DFT results

We ran PBE on GaP (space group P63mc) (on the lattice of InP) and found that its average nearest-neighbor distance is 2.577 Å and its average of the 4 shortest interatomic distances from the Ga site is 2.580 Å. We ran PBE on Mg2SnS3 (space group Immm) and found that its volume is 21 Å^3/atom. When ordered ReS1.5Se0.5 (space group P3m1) is calculated with PBE+D3(BJ), the volume is 17 Å^3/atom. When GeSi3WZr (space group Amm2) is calculated with PET-OMAD-S (machine-learned potential), the Hill-averaged shear modulus G_H is 97.85 GPa, the VRH-averaged elastic modulus E is 244.1 GPa, the polycrystalline Poisson's ratio ν (Hill average) is 0.247, the polycrystalline longitudinal sound velocity is 6.052 km/s, the polycrystalline shear wave velocity is 3.507 km/s and the Debye temperature from elastic constants is 469.6 K. We ran PBE on AgPtRu2 (space group P3m1) (+3% biaxial strain in the (0001) plane) and found that its near-Fermi-level density of states (DOS, window half-width ≈ 0.4 eV) is 0.763 states/eV per atom. We ran PBE on SrZn2Sb2 (space group P-3m1) (at 2 GPa) (remark: doubtful) and found that its near-Fermi-level density of states (DOS, window half-width ≈ 0.2 eV) is 0.038 states/eV per atom. When Al4CoNiRu2 (space group Cmmm) (-3% biaxial strain in the (001) plane) is calculated with r2SCAN, the length of lattice vector a is 5.720 Å, the unit-cell parameter b is 11.14 Å, the c lattice constant is 3.028 Å, the crystal density is 7.362 g/cm3, the average nearest-neighbor distance is 2.491 Å and the d_min(Al–first shell) is 2.480 Å. When Hf3Sn3V2 (space group P63/mcm) is calculated with PBE, the formation energy per atom is -0.3 eV atom⁻¹. We ran PBE on TaVO5 (space group Pm) (at 10 GPa) and found that its length of lattice vector a is 3.722 Å, its unit-cell parameter b is 3.567 Å, its c lattice constant is 6.123 Å, its crystal density is 6.383 g/cm3, its average nearest-neighbor distance is 1.822 Å and its d_min(V–first shell) is 1.680 Å. When Ag3Cu3Sn2 (space group Pmm2) (-1.5% biaxial strain in the (100) plane) is calculated with PBEsol, the volume is 16 Å^3/atom. When Cs2AuBiBr6 (space group P4/mmm) is calculated with MACE-MPA-0 (machine-learned potential), the volume is 40 Å^3/atom. We ran PET-OMat-S (machine-learned potential) on CaFe4HgO8 (space group R3m) and found that its Hill-averaged shear modulus G_H is 50.28 GPa, its VRH-averaged elastic modulus E is 132.8 GPa, its C11 is 199.1 GPa, its C12 is 90.79 GPa, its C13 is 82.79 GPa and its C33 is 198.0 GPa. When ZrO2 (space group Pca21) (+1% biaxial strain in the (001) plane) is calculated with PBEsol, the volume is 11 Å^3/atom. Experimentally, unstrained ZrO2 (Pca21) has a volume of 11.28 Å³/atom (diffraction). When WMoS4 (space group Pm) (+1.5% biaxial strain in the (001) plane) is calculated with GFN1-xTB (tight binding), the hole conductivity effective mass (directional harmonic mean) is 0.732 mₑ, the total energy per atom referenced to zero strain is 5.036 meV per atom and the average in-plane stress (tensile positive) is 3.049 GPa. When RuIrCo (space group P3m1) is calculated with PBEsol, the volume is 13 Å^3/atom. We ran SevenNet-l3i5 (machine-learned potential) on Co5CuRu (space group P-6m2) (+3.6% shear strain between [0001] and [1-100]) and found that its total energy per atom referenced to zero strain is 3.138 meV per atom and its shear stress component is 2.353 GPa. When HfO2 (space group P42/nmc) (-2% biaxial strain in the (001) plane) is calculated with PBE, the length of lattice vector a is 3.517 Å, the c lattice constant is 5.278 Å, the crystal density is 10.71 g/cm3, the average nearest-neighbor distance is 2.043 Å, the d_min(O–first shell) is 2.043 Å and the distance from oxygen to the furthest atom in its first coordination sphere is 2.043 Å. As measured, unstrained HfO2 (phase not stated) has a density of 10.2 g/cm³. We ran MACE-MPA-0 (machine-learned potential) on AlC2CdZr4 (space group P-6m2) and found that its softest optical mode frequency at q = 0 (negative if unstable) is 56.18 cm⁻¹. We ran HSE06 on Pb4SSe2Te (space group C2/m) and found that its calculated lowest direct bandgap is 0.835 eV. We ran SCAN on Lu2NbO8Ta (space group P2) (-2.25% uniaxial strain along [100]) and found that its hole conductivity effective mass (directional harmonic mean) is 1.694 mₑ. When SbNbS4 (space group P-6m2) is calculated with PBE+D3(BJ), the near-Fermi-level density of states (DOS, window half-width ≈ 0.2 eV) is 0.665 states/eV per atom. When BaO6RuSrTi (space group P4mm) (-2.25% biaxial strain in the (110) plane) is calculated with CHGNet 0.3.0 (machine-learned potential), the volume is 13 Å^3/atom. We ran PW91 on ordered LaCl1.5Br1.5 (space group Pm) (+5.4% shear strain between [010] and [001]) and found that its hole conductivity effective mass (directional harmonic mean) is 0.852 mₑ. When CN4TaW4 (space group P-6m2) (+3% biaxial strain in the (0001) plane) is calculated with PET-OMAD-S (machine-learned potential), the volume is 11 Å^3/atom.